MnAs2F12 (I-42d): theory against experiment

Lattice constant a
- calculated, PBE+U: 7.666 Å
- expt.: 7.508 Å (293 K)

Lattice constant c
- calculated, PBE+U: 15.64 Å
- expt.: 15.444 Å (293 K)